DFT results

crystal, symmetry, system, observed, functional, calculated smallest direct gap [eV]
Pb2SSe, R-3m, -, "PbS0.5Se0.5 (alloy, Fm-3m): band gap = 0.33 eV (300 K)", r2SCAN, 0.688
MgCd2SSe2, Imm2, -, -, PBE, 1.185
SiO2 (silica), C2, -, "SiO2 (P42/mnm): optical gap = 8.75 eV (single crystal, 290 K, optical absorption threshold)", PBE0@PBE, 8.308
InGa2ScN4, P3m1, -, -, GW (G0W0 from PBE), 1.974
WMoO4, Cm, at 1.5 GPa, -, PBE0@PBE, 2.796
Li8HfO6, R-3, at 6 gigapascals, -, HSE06@PBE, 7.736
Ru4Ge3Si, R3, +2% biaxial strain in the (0001) plane, -, r2SCAN, 0.257
YAl4BN6, P3m1, -, -, HSE06@PBE, 3.840
Sr3HfTi2O9, P4/mmm, at 4 gigapascals, -, PBEsol, 2.150
Ba2Hf2O5S, Pmmm, at 3 gigapascals, -, PBEsol, 2.202
S (sulfur), P3121, "(0001) biaxial strain, ε = +0.75%", -, GW (G0W0 from PBEsol), 3.377
Ga4SeS3, P3m1, "(0001) biaxial strain, ε = +0.8%", -, PBE+D3, 1.142
MgGa2GeN4, Pmm2, -, -, mBJ, 2.261
Cd4Zn2SSe5, P3m1, "(0001) biaxial strain, ε = -0.5%", -, HSE06@PBE, 1.485
Y3ScIn2N6, Pmmm, "(001) biaxial strain, ε = +3%", -, r2SCAN, 0.491
GeSi7C8, R3m, "(0001) biaxial strain, ε = +0.8%", -, PBE, 2.785